Calculated properties

## beta-Mn2V2O7 (space group C2/m)
DFT (r2SCAN) results
average volume per atom: 12.4 Å³ per atom
experiment: volume 12.85 Å³/atom (diffraction)

## TiSe2 (space group P63/mmc)
rev-vdW-DF2 results
average volume per atom: 21.3 Å³ per atom
experiment: TiSe2 (P-3m1): volume 21.60 Å³/atom (diffraction)

## Ag4Al3 (space group No. 8)
PET-MAD-S 1.6 (machine-learned potential) results
average volume per atom: 16.6 Å³ per atom

## Ag2BiSbF8 (space group No. 139)
DFT (PBEsol) results
average volume per atom: 14.7 Å³ per atom

## YGa3N4 (space group Pmm2)
PET-MAD-S 1.6 (machine-learned potential) results
average volume per atom: 12.8 Å³ per atom

## Hf5VAg4 (space group No. 65)
DFT (r2SCAN) results
average volume per atom: 19.3 Å³ per atom

## Sc2RhGeSi (space group No. 12)
MACE-MPA-0 (machine-learned potential) results
average volume per atom: 17.5 Å³ per atom

## UPtGa (space group P-62m)
DFT (r2SCAN) results
average volume per atom: 19.8 Å³ per atom

## Zr2Ta3Ge4 (space group No. 14)
MACE-MPA-0 (machine-learned potential) results
average volume per atom: 17.8 Å³ per atom

## Ti2Ag3 (space group P4/nmm)
DFT (r2SCAN) results
average volume per atom: 16.9 Å³ per atom

## TlHgInBr5Cl (space group P1)
DFT-LDA results
remark: doubtful: it relaxed to a cell whose proportions differ from the given one's by over 8%
average volume per atom: 30.3 Å³ per atom

## Pb3CdSeTe3 (space group Amm2)
DFT (r2SCAN) results
average volume per atom: 32.3 Å³ per atom

## Ti3FeRu5Si3 (space group Imm2)
SevenNet-l3i5 (machine-learned potential) results
average volume per atom: 13.4 Å³ per atom

## Cu2SnCl6 (space group No. 148)
PET-OMat-S+D3(BJ) (machine-learned potential) results
average volume per atom: 22.7 Å³ per atom

## H4NF-III
SevenNet-l3i5 (machine-learned potential) results
average volume per atom: 6.3 Å³ per atom
experiment: H4NF (P63mc): volume 10.17 Å³/atom (diffraction)

## LiCdInTe3 (space group P1)
DFT (r2SCAN) results
average volume per atom: 33.9 Å³ per atom

## Ba2Mg4SbAsBi2 (space group No. 8)
DFT (r2SCAN) results
average volume per atom: 31.9 Å³ per atom

## LiNbOsSn (space group No. 216)
PET-MAD-S 1.6 (machine-learned potential) results
average volume per atom: 16.0 Å³ per atom

## TiSn2TaSe8 (space group No. 10)
r²SCAN+D3(BJ) results
average volume per atom: 24.7 Å³ per atom

## Fr3RbCuAg3 (space group No. 69)
DFT (PBEsol) results
average volume per atom: 39.1 Å³ per atom

## Sn3PtS8 (space group No. 164)
r²SCAN+D3(BJ)-ATM+SOC results
average volume per atom: 22.1 Å³ per atom

## V3WAl2C2 (space group P3m1)
DFT (r2SCAN) results
average volume per atom: 12.2 Å³ per atom

## Sn3Te (space group No. 123)
PET-OMat-S (machine-learned potential) results
average volume per atom: 30.6 Å³ per atom

## Y6In2C (space group No. 225)
MACE-MPA-0 (machine-learned potential) results
average volume per atom: 26.2 Å³ per atom